First-principles data

crystal	symmetry	method	cell volume per atom [Å^3/atom]	experimental value
hexagonal FeTa3S6 (iron tantalum sulfide)	P6322, no. 182	rev-vdW-DF2	16.3	-
BaAu2SiSe4	I222	hybrid DFT (HSE06)	28.2	-
HfSi2O6	C2/c	hybrid DFT (HSE06)	12.8	-
monoclinic Ba2V3O9 (barium vanadium oxide)	P21, no. 4	DFT (r2SCAN)	14.9	volume 14.70 Å³/atom (diffraction)
Sc5As2Se4	C2/m	r²SCAN+rVV10	21.9	-
rhombohedral Y2SeCl2	R-3m, no. 166	r²SCAN+D4	25.5	-
orthorhombic BaNb8O14 (barium niobium oxide)	Pbam, no. 55	DFT (r2SCAN)	12.5	-
Cr3MoO6	R3	r²SCAN+U	10.3	-